Compound; Space group; System; Method; Result; measured
Cd3GeO5; P21; -; hybrid DFT (HSE06); "calculated least direct gap 2.04 eV; calculated band gap with spin-orbit coupling 2.03 eV"; -
wurtzite-derived BeSiN2; -; -; hybrid DFT (HSE06); calculated least direct gap 6.67 eV; -
sphalerite (ZnS); -; -; hybrid DFT (HSE06); calculated least direct gap 3.38 eV; band gap 3.84 eV (β, zincblende)
TlPbBiMg3In2O12; R3; -; hybrid DFT (HSE06); "calculated least direct gap 2.12 eV; calculated band gap with spin-orbit coupling 2.09 eV"; -
Rb2K2Ge8Si; I4mm; -; r2SCANh; "calculated least direct gap 1.92 eV; density 3.44 g/cm³; energy above competing phases 63 meV/atom"; -
BaCuSi2BS7; P31; -; hybrid DFT (HSE06); calculated least direct gap 2.05 eV; -
PdHfO4; Pnc2; -; hybrid DFT (HSE06); calculated least direct gap 2.07 eV; -
TeO3; Fd-3m; -; r2SCAN+rVV10; calculated least direct gap 1.52 eV; -
coesite (SiO2); C2/c; -; hybrid DFT (HSE06); calculated least direct gap 7.90 eV; SiO2 (P42/mnm): optical gap 8.75 eV (single crystal, 290 K, optical absorption threshold)
BiMg9In15Sn7N32; Cm; -; hybrid DFT (HSE06); "calculated least direct gap 1.45 eV; calculated band gap with spin-orbit coupling 1.44 eV"; -
MgAl2Te2O10; P42/mnm; -; hybrid DFT (HSE06); calculated least direct gap 3.34 eV; -
Ba(BF4)2; P-4n2; -; hybrid DFT (HSE06); calculated least direct gap 10.08 eV; -
Ge2Si2O7; P21; -; hybrid DFT (HSE06); "calculated least direct gap 5.53 eV; calculated band gap with spin-orbit coupling 5.48 eV"; -
Tl2ZnSnO6; Pna21; without spin polarization; DFT (r2SCAN); calculated least direct gap 0.43 eV; -
zinc-blende BN; -; -; hybrid DFT (HSE06); calculated least direct gap 10.61 eV; BN (hexagonal (layered), P63/mmc): smallest direct gap 6.42 eV (film, 300 K, photocurrent excitation spectroscopy)